Calculated properties

Ge5Se2I6 [C2/m]
functional: rev-vdW-DF2
hole effective mass mh* harmonically averaged over directions: 0.874 m₀

SnBaSb2O8 [C2/m]
functional: MACE-MPA-0 (machine-learned potential)
bulk modulus B: 34 GPa

WMo2VSe8 (tungsten molybdenum vanadium selenide) [P3m1]
functional: HSE06+D3(BJ)
remark: doubtful
theoretical energy gap: 0.29 eV

PdO2F [C2221]
functional: PET-OMAD-S (machine-learned potential)
volume per atom: 11.3 Å³/atom

intermetallic Nb3Ru5Ir4 [Pmmm], lattice parameters set to Nb3Ru5Co4 values
functional: MACE-MPA-0 (machine-learned potential)
bulk modulus B: 490 GPa

B1 zinc oxide, under uniaxial strain of -0.5% in the [111] direction
functional: rigid-ion Morse (force field)
volume per atom: 9.0 Å³/atom
expt.: unstrained ZnO (P63mc): volume 11.80 Å³/atom (diffraction)

phosphorus [R-3m], at p = 2 GPa
functional: rVV10
volume per atom: 22.7 Å³/atom
expt.: P (Cmce) at ambient pressure: volume 19.03 Å³/atom (293 K, diffraction)

Al3Sb2Se [Immm]
functional: HSE12s+SOC
theoretical energy gap: 0.00 eV